Crystal & Symmetry & Case & Functional & Remark & Result & measured \\
\hline
CuAl & P-6m2 & - & r²SCAN & - & density of states within about 0.2 eV of the Fermi level 0.216 states/eV per atom; mean Fermi velocity 8.530 10⁵ m/s & - \\
Li3AlH6 & R-3 & - & PBE+D3(BJ) & - & calculated smallest direct gap 3.960 eV & - \\
hexagonal InGaO3 & - & - & DFT-LDA & - & calculated band gap 1.49 eV & InGaO3 (β-Ga2O3 type, C2/m): band gap = 3.3 eV (approximate) \\
RbNiCl3 & P63/mmc & - & rev-vdW-DF2+U & - & largest spin moment on one atom 1.717 μB & ordered moment = 1.2 μB (for Ni, neutron diffraction) \\
NiGeSe2 & No. 99 & - & rVV10 & doubtful & density of states within about 0.2 eV of the Fermi level 0.334 states/eV per atom & - \\
cobalt & No. 225 & initially FCC & r²SCAN & - & net moment 1.81 μB per atom & saturation moment per atom = 1.7 μB (fcc, approximate value) \\
sodium tantalum niobium oxide Na2TaNbO6 & No. 83 & biaxially strained by +3% in the (001) plane & GGA-PBE & doubtful & mean electron mass 0.42 electron masses & - \\
magnesium zinc oxide MgZnO2 & No. 156 & ordered, space group P3m1, 33% unlike pairs & HSE06@PBE & - & calculated band gap 3.41 eV & MgZnO2 (alloy, P63mc): band gap = 4.5 eV (film) \\
ScInAl2N4 & I-4 & -1.2% uniaxial strain along [001] & GGA-PBEsol & without LO-TO splitting & top optical phonon 671 cm⁻¹ & - \\
FeB-type titanium monosilicide & - & under uniaxial strain of +3% in the [100] direction & GGA-PBEsol & - & density of states within about 0.2 eV of the Fermi level 0.324 states/eV per atom; energy relative to the unstrained cell 6.649 meV/atom; uniaxial stress, positive in tension 4.915 GPa & - \\
Mo4S7Se & No. 8 & biaxially strained by +1.6% in the (100) plane & PBE+D3(BJ) & - & calculated smallest direct gap 1.199 eV & - \\
hafnium vanadium oxide HfVO4 & No. 7 & - & GGA-PBE & - & volume 10.8 Å³ per atom & - \\